Calculated properties

| Formula | Symmetry | Case | experiment | Method | Remark | Calculated lowest direct band-gap energy E$_{dir}$ [eV] |
|---|---|---|---|---|---|---|
| tetradymite Bi$_2$Te$_2$S | - | two-dimensional crystal, 1-layer-thick film | bulk Bi2Te2S (R-3m): band gap 0.22 eV (polycrystal, from the Seebeck coefficient against temperature) | r²SCAN+rVV10 | - | 1.496 |
| C | R-3 | (10-11) surface, 10.3 Å film, hydrogen-capped | bulk C (diamond, Fd-3m): smallest direct gap 7.2 eV (298 K) | HSE06@PBE | - | 5.059 |
| ordered ZnS$_{0.75}$Se$_{0.25}$(11$\bar{2}$0) surface | No. 156 | 3.8 Å slab | - | DFT-PBEsol | - | 3.049 |
| SnPtS4 | P2/m | - | - | DFT (LDA) | - | 0.992 |
| GaCuSTe(11$\bar{2}$0) surface | No. 160 | 6.0 Å slab | - | DFT-HSE06 | - | 1.188 |
| 2H-GaSb(11$\bar{2}$0) surface | - | 8.6 Å slab | GaSb (P63mc): band gap 0.84 eV (nanostructure, monochromated valence EELS onset) | HSE06@PBE | - | 1.809 |
| SnHfO$_4$ | No. 65 | - | - | HSE06@PBE | - | 4.179 |
| PbS(10$\bar{1}$0) surface | No. 186 | 3.6 Å slab | bulk PbS (rocksalt, Fm-3m): smallest direct gap 0.41 eV (300 K) | PW91 | - | 0.830 |
| ordered Si$_{0.5}$Ge$_{0.5}$O$_2$ | No. 109 | - | - | HSE06@PBE | - | 5.125 |
| GeSSe | No. 156 | two-dimensional crystal, 1-layer-thick film | - | PBE+D3 | doubtful: the gap is so narrow that the bands may be crossed or inverted | 0.714 |
| ordered Ge$_{0.25}$Si$_{0.75}$(110) surface | No. 51 | H-terminated 6.9 Å slab | - | DFT (LDA) | - | 1.897 |
| ordered InTe$_{0.5}$Se$_{0.5}$ | No. 186 | - | - | HSE06@PBE | - | 0.675 |
| WHfO$_4$(100) surface | No. 31 | 4.5 Å slab | - | DFT-r2SCAN | doubtful: the gap is so narrow that the bands may be crossed or inverted | 0.320 |
| chalcopyrite CuBS$_2$(110) surface | - | 7.1 Å slab | bulk CuBS2 (I-42d): band gap 3.61 eV (powder, UV-Vis diffuse reflectance) | DFT-PBE | - | 1.509 |
| C2Si | P3m1 | - | - | HSE03 | - | 3.737 |
| ordered PbS$_{0.8}$Se$_{0.2}$(11$\bar{2}$0) surface | No. 166 | 8.6 Å slab | - | BLYP | - | 1.382 |
| WSSe | No. 160 | two-dimensional crystal, 1-layer-thick film | WSSe (alloy, P63/mmc): optical gap 1.77 eV (1 layer, micro-photoluminescence peak) | rSCAN | - | 1.912 |
| ordered In$_{0.4}$Al$_{0.6}$P$_{0.4}$As$_{0.6}$ | No. 160 | - | - | DFT-PBEsol | - | 0.870 |
| NaGeNO(100) surface | No. 29 | 14.0 Å slab | - | HSE06@PBE | - | 3.701 |
| InTeI | No. 14 | - | - | HSE06@PBE | - | 2.354 |
| MgO | Fm-3m | (110) surface, 10.4 Å film | bulk MgO (Fm-3m): band gap 7.7 eV (direct, optical) | DFT-PBEsol | - | 2.092 |
| BiSrBaCl(110) surface | No. 123 | 9.9 Å slab | - | DFT-r2SCAN | - | 0.753 |
| CuI | No. 156 | - | CuI (zincblende, F-43m): band gap 3.12 eV (4 K, exciton absorption series) | DFT (LDA) | - | 1.424 |
| CaZn2P2 | P-3m1 | (11-20) surface, 8.0 Å film | - | LAK | - | 1.844 |